Calculated properties

Crystal, Symmetry, Theory, Result, measured
AlPO4, Fd-3m, r²SCAN, ΔH_f -2.58 eV per atom, "AlPO4 (phase not stated): formation enthalpy = -1733.8 kJ/mol (single crystal, 298 K)"
monoclinic ZrO2, P21/c, r²SCAN+U, atomic volume 11.8 A^3/atom, volume = 11.72 Å³/atom (diffraction)
ordered PtHg0.5Cd0.5, #123, the RPA on the bulk modulus (on r²SCAN's orbitals), RPA bulk modulus 164 GPa, -
SrBe(CO3)2, C2, HSE06, magnetic moment 0.00 μB/atom, -